Computed values

## monoclinic Hf3C2O in C2/m
r2SCAN+rVV10 results
shear modulus μ: 165 GPa
Young modulus: 401 GPa

## Mg3Al2Si3O12 garnet
r²SCAN results
average volume per atom: 9.4 A^3/atom
experimental value: volume = 9.40 Å³/atom (diffraction)

## In5P3S3 in Pmm2
HSE06 results
calculated Eg (direct): 1.70 eV

## hexagonal YPt2In in P63/mmc
r²SCAN results
average volume per atom: 20.2 A^3/atom

## orthorhombic BaMg2Ag3 in Cmcm
r²SCAN results
density: 5.62 g/cm3
E_hull (compound itself excluded from the hull): 24 meV atom⁻¹
cohesive energy: 2.56 eV per atom
total DOS at the Fermi energy: 0.49 per eV per atom

## rhombohedral LiSc3Rh4(10-10) in R-3m
r²SCAN results
vacuum work function: 3.61 eV

## tetragonal Mg3TaIr4(112) in P4/mmm
r²SCAN results
surface energy γ: 2.26 J/m2

## orthorhombic NaAuO2 in Cmcm
HSE06 results
calculated Eg (direct): 3.32 eV

## tetragonal AgCuHgGeS4 in I-4
r2SCAN+rVV10 results
B0: 73 GPa

## orthorhombic SrZn4Ge2(010) in Cmmm
r²SCAN results
surface energy γ: 0.77 J/m2

## monoclinic SiSe in P21/c
r²SCAN results
density: 3.46 g/cm3
E_hull (compound itself excluded from the hull): 53 meV atom⁻¹
cohesive energy: 3.94 eV per atom

## MgSc2S3 in P-3m1
r2SCAN, harmonic results
frequency of the lowest-lying optic mode at the Brillouin-zone centre (r²SCAN, imaginary taken as negative): 156 cm⁻¹
ω_max(Γ) (r2SCAN, no LO-TO splitting): 370 cm⁻¹
softest cell-doubling zone-boundary phonon in r2SCAN (imaginary frequencies given as negative): 72 cm⁻¹
largest imaginary phonon frequency (r2SCAN, given as negative, 0 if none): 0 cm⁻¹
upper limit of the r2SCAN phonon spectrum: 370 cm⁻¹
centre of gravity of the r²SCAN vibrational density of states: 231 cm⁻¹

## Ge(CO3)2 in Pa-3
r²SCAN results
formation energy: -1.42 eV per atom

## α-Al4SiC4
r²SCAN results
formation energy: -0.19 eV per atom

## stannite Cu2ZnGeS4 in I-42m
HSE06 results
calculated bandgap: 1.70 eV
experimental value: band gap = 2.25 eV (stannite, 300 K, direct)

## cubic Sc3Zn3O in Fd-3m
r2SCAN, with independent particles results
extinction coefficient κ of the film at a wavelength of 365 nm: 2.11
thin-film refractive index (n) at λ = 365 nm: 2.50

## rhombohedral BiFeO3
HSE06 results
formation energy: -1.42 eV per atom

## HoFeO3 perovskite
r²SCAN results
B0: 198 GPa

## tetragonal CuZn2AlS4 in I-42m
Boltzmann equation in r2SCAN results
proportion of κL due to wave-like phonon tunnelling at 300 K (Boltzmann equation, r2SCAN): 1.30 %
κL,max/κL,min at 300 K (r2SCAN, BTE): 1.02
minimum over directions of the lattice thermal conductivity κl at 300 K from r2SCAN Boltzmann transport: 12.30 W m-1 K-1
average frequency-normalised phonon linewidth at 300 K (Boltzmann transport, r2SCAN): 2.38 %
average κL (r2SCAN, 300 K): 12.36 W m-1 K-1

## Ag2CdSiTe2Se2 in C2
r²SCAN results
calculated bandgap: 0.76 eV

## orthorhombic Bi2O2S in Pnnm
r²SCAN results
total magnetic moment per atom: 0.00 Bohr magnetons per atom

## rhombohedral ordered Mg0.8Hg0.2S in R3m
Boltzmann equation in the hybrid HSE06 results
coherence fraction κC/κL at 300 K (HSE06, BTE): 2.16 %
ratio of κL along the most conductive direction to that along the least conductive at 300 K (Boltzmann transport, HSE06): 6.88
lowest directional lattice thermal conductivity at 300 K from the Boltzmann transport equation with HSE06: 1.58 W m-1 K-1
average phonon broadening relative to mode frequency at 300 K from the BTE with the HSE06 hybrid functional: 1.71 %
Tr(κph)/3 at 300 K at the HSE06 level: 7.77 W m-1 K-1

## orthorhombic CaRhBi2 in Cmcm
r2SCAN, for the best-conducting or the mean polarisation results
remark: above a zero of ε1 at 1.58 eV that is too damped to count
energy ħω_pl of the lowest plasma resonance (highest-conductivity or mean polarisation): 13.47 eV

## orthorhombic Al2TiO5 in Pnma
r²SCAN results
average volume per atom: 9.7 A^3/atom

## hexagonal SrGaGe in P63/mmc
anisotropic Eliashberg theory in r2SCAN results
anisotropic Eliashberg Tc (r2SCAN, with any spin-orbit correction): 3.7 K

## TiV15O24 in P1
r2SCAN+U results
remark: the magnetic order is undecided
largest local moment: 1.72 Bohr magnetons
net magnetization: 0.14 T
magnetic energy difference ΔE = E_other − EFM (lowest-energy other order): -11 meV per magnetic atom

## orthorhombic BaLu2O4 in Pnma
HSE06 results
calculated Eg (direct): 4.70 eV

## ZrPd in Cmcm
optB86b-vdW results
total magnetic moment per atom: 0.00 Bohr magnetons per atom

## HfVSi in P4/nmm
r2SCAN, for the best-conducting or the mean polarisation results
remark: above a zero of ε1 at 0.88 eV that is too damped to count
energy ħω_pl of the lowest plasma resonance (highest-conductivity or mean polarisation): 18.54 eV

## MgCr2Nb2S8 in Imm2, (121) surface
r²SCAN results
surface energy γ: 0.58 J/m2

## alpha-Cu(IO3)2
r2SCAN+U results
average volume per atom: 14.7 A^3/atom

## rhombohedral Ta3MnFe8(01-18) in R3m
r²SCAN results
surface energy γ: 2.83 J/m2